Calculations on skutterudite As12Fe4La with r2SCAN meta-GGA yield an average net Bader charge per La atom of 1.59 e, an average net Bader charge per Fe atom of 0.25 e and an average net Bader charge per As atom of -0.21 e.
Calculations on tetragonal La2GaSb4 (lanthanum gallium antimonide) (space group P-4m2) with r2SCAN+rVV10 yield a ρ × λ (worst axis) of 161 ×10⁻¹⁶ Ω m².
Calculations on PuPt2In7 (space group I4/mmm) with r2SCAN meta-GGA yield an average net Bader charge per Pu atom of 1.02 e, an average net Bader charge per Pt atom of -1.30 e and an average net Bader charge per In atom of 0.23 e.
With r2SCAN meta-GGA, we obtain for α-NbPt3 a DOS at the Fermi level of 0.56 per eV per atom.
Calculations on monoclinic Ta2NbS6 (tantalum niobium sulfide) (space group C2/m) with r2SCAN+rVV10 yield a DOS at the Fermi level of 0.39 per eV per atom.
With r2SCAN + SOC, we obtain for orthorhombic scandium niobate (space group Pnc2) a r2SCAN+SOC band gap of 3.81 eV. Experiment gives ScNbO4 (monoclinic wolframite-type, P2/c) a band gap of 4.8 eV (powder, UV-vis diffuse reflectance).
With r2SCAN+rVV10, we obtain for tetragonal BiUTe (bismuth uranium telluride) (space group P4/nmm) an imaginary part of the dielectric constant due to interband transitions at 0.5 eV of 26, an imaginary part of the dielectric constant due to interband transitions at 0.75 eV of 36, an imaginary part of the dielectric constant due to interband transitions at 1 eV of 23, an imaginary part of the dielectric constant due to interband transitions at 1.25 eV of 8.8, an imaginary part of the dielectric constant due to interband transitions at 1.5 eV of 7.0 and an imaginary part of the dielectric constant due to interband transitions at 2 eV of 5.2.
Calculations on monoclinic RbKCoBr4 (rubidium potassium cobalt bromide) (space group P21/m) with r2SCAN+U+rVV10 yield an effective mass of electrons of 37.00 m_0.
With r2SCAN+U shifted to the HSE06 gap, we obtain for La2MnCrO6 (space group P-1) a refractive index n at 42° from [010] (λ = 589 nm) of 2.20, a RI at 589 nm (22° from the c axis) of 2.28 and a n (λ = 589 nm, E at 39° to a) of 2.29.
With r2SCAN meta-GGA, we obtain for cubic ordered Ta0.25Nb0.75 (space group Fm-3m) a smallest niobium–niobium separation d_min of 2.86 Å and a minimum Ta–Nb interatomic distance of 2.86 Å.
Calculations on cubic SrOs4Sb12 (strontium osmium antimonide) (space group Im-3) with r2SCAN meta-GGA yield a minimum Os–Sb interatomic distance of 2.65 Å and a minimum Sr–Sb interatomic distance of 3.53 Å.
Calculations on Ca8Mg2Zn (space group C2/m) with r2SCAN meta-GGA yield a DOS at the Fermi level of 1.12 per eV per atom.
With r2SCAN meta-GGA, we obtain for rhombohedral Cu4GeP10 (space group R3m) a main component V_zz of the EFG tensor at Ge of -6.05 ×10²¹ V/m², an EFG asymmetry parameter η at the Ge site of 0.00, a magnitude of e²qQ/h at the Ge site of 28.7 MHz and a position of the highest-frequency peak in the germanium NQR spectrum of 4.78 MHz.
With r2SCAN meta-GGA, we obtain for orthorhombic Sr3IrGe3 (strontium iridium germanide) (space group Cmcm) a calculated bandgap energy of 0.00 eV.
With r2SCAN meta-GGA, we obtain for Sr2PdCu3Ga4 (space group P-4m2) a real permittivity ε′ at 633 nm of -17 and an absorptive part ε_2 of the complex permittivity for 633 nm light of 12.
Calculations on rhombohedral Sr2Ni2Si (strontium nickel silicide) (space group R-3m) with r2SCAN+rVV10 yield an imaginary part of the dielectric constant due to interband transitions at 3 eV of 5.7 and an imaginary part of the dielectric constant due to interband transitions at 5 eV of 4.0.